Calculated properties

ScAlO3 (R3c)
functional: r2SCAN+rVV10
frequency of the highest optical mode at q = 0 neglecting LO–TO splitting: 727 1/cm
Raman shift of the strongest line from 120 to 400 cm⁻¹: 275 1/cm
absolute Raman efficiency of the dominant line in the 120–400 cm⁻¹ window: 24.5 10⁻⁹ per cm and steradian
Raman efficiency summed over all non-longitudinal modes between 120 and 400 cm⁻¹: 100.7 10⁻⁹ per cm and steradian
area of the most intense Raman band in the 120–400 cm⁻¹ range as a percentage of the full-spectrum area: 12 %

Ca$_{2}$TiO$_{4}$ (P4$_{2}$/ncm)
functional: r²SCAN
electronic contribution to the dielectric constant: 4.56
min ω$_{opt}$(Γ): -36 1/cm
frequency of the highest optical mode at the Γ point (LO–TO splitting included): 832 1/cm

Mo$_{2}$P$_{3}$ (P6$_{3}$/mmc)
functional: r²SCAN
crystallographic density D$_{x}$: 6.01 g/cm3
decomposition energy ΔE$_{d}$ (compound minus competing phases): 178 meV/atom
E$_{coh}$ per atom: 4.72 eV per atom
Fermi-level density of states: 0.20 per eV per atom

Na$_{3}$Br (P4/nmm)
functional: r2SCAN+rVV10
maximum plasma frequency over all directions: 4.31 eV
ratio of the second-smallest to the smallest plasma frequency: 7.4

zircon-type ErPO$_{4}$
functional: GGA-PBEsol
PBEsol orientation-averaged coefficient of linear thermal expansion α at 300 K in the full quasiharmonic approximation: 4.6 ppm/K
spread in linear CTE across the three axes at 300 K from PBEsol: 2.3 ppm/K
experimental value: linear thermal expansion coefficient 6 10⁻⁶/K (zircon, 293 to 1273 K, dilatometer)

PdGeS$_{3}$ (C2/m)
functional: an optimally tuned hybrid (PBE-based)
SR exact-exchange weight from optimal tuning: 29.0 %
spread of the Wannier function used for tuning: 1.98 Å²

monoclinic GaAlO$_{3}$
functional: r²SCAN
electronic contribution to the dielectric constant: 3.34
min ω$_{opt}$(Γ): 121 1/cm
frequency of the highest optical mode at the Γ point (LO–TO splitting included): 851 1/cm

MgGa$_{2}$I$_{8}$ (C2/m)
functional: HSE
calculated E$_{g}$ (direct): 2.87 eV

InAl$_{3}$(BO$_{3}$)$_{4}$ (R32)
functional: r²SCAN
crystallographic density D$_{x}$: 4.07 g/cm3
decomposition energy ΔE$_{d}$ (compound minus competing phases): 9 meV/atom
E$_{coh}$ per atom: 6.36 eV per atom

Y$_{2}$BeGe$_{2}$ (P4/mbm)
functional: r²SCAN
mean atomic volume: 20.2 Å³ per atom

GeAsTe$_{4}$I$_{3}$ (P3m1)
functional: r2SCAN+D4
minimum splitting between the top two valence bands near the VBM: 0.32 eV
smallest principal effective mass of holes: 1.40 m0
effective hole mass m$_{h}$* along the direction of largest mass: 40.46 m0
vertical energy spacing from the valence band edge to the next band below: 0.35 eV
mean in-plane effective mass of electrons m$_{e}$*: 0.26 m0

AgAlGeSe$_{4}$ (I$\bar{4}$)
functional: an optimally tuned hybrid with spin-orbit coupling
calculated energy band gap: 2.96 eV
experimental value: AgAlGeSe4 (phase not stated): band gap 2.02 eV

TiH$_{2}$Se$_{4}$ (P2$_{1}$), element: Se
functional: r2SCAN, with a core hole
mean Se 3d5/2 core-level binding energy from core-hole calculations: 54.27 eV
site-to-site spread in Se 3d5/2 binding energy (max − min): 1.80 eV

Cu2GaBSe4 (I-4)
functional: r²SCAN
electron DOS mass: 0.14 m0
electron effective mass in the lightest direction: 0.15 m0
electron effective mass in the heaviest direction: 0.15 m0
vertical energy gap from the conduction band edge to the next band up: 0.73 eV
density of states effective mass of holes m$_{dh}$: 1.22 m0
smallest principal effective mass of holes: 0.68 m0

tetragonal OsHgZn2 (I4/mmm)
functional: GGA-PBEsol
E$_{f}$: 0.41 eV per atom

CdHfN$_{2}$ (R$\bar{3}$m)
functional: r²SCAN
mean atomic volume: 12.7 Å³ per atom

PdGeS (R3)
functional: GLLB-SC
calculated minimum direct gap minus fundamental gap from GLLB-SC: 0.43 eV

PrScO3 (Pnma)
functional: DFT-LDA
mean atomic volume: 12.6 Å³ per atom
experimental value: volume 13.01 Å³/atom (298 K, diffraction)

SrAs (P6$_{3}$/mmc)
functional: r²SCAN
net magnetic moment μ: 0.00 Bohr magnetons per atom

Ag$_{2}$InAlTe$_{4}$ (I$\bar{4}$)
functional: an optimally tuned hybrid (PBE-based, with a spin-orbit correction)
calculated optimally tuned hybrid-functional separation between the lowest direct gap and the fundamental gap: 0.00 eV

Sr$_{3}$Sn$_{2}$GeTe$_{6}$ (Pm)
functional: rev-vdW-DF2
net magnetic moment μ: 0.00 Bohr magnetons per atom

Li2TiS3 (C2/m)
functional: r2SCAN+D4
crystallographic density D$_{x}$: 2.70 g/cm3
decomposition energy ΔE$_{d}$ (compound minus competing phases): -40 meV/atom

CuHgAlBr$_{6}$ (P1)
functional: r2SCAN+D4
E$_{f}$: -0.80 eV per atom

La2PdAs2 (P63/mmc)
functional: r2SCAN+rVV10
mean atomic volume: 25.1 Å³ per atom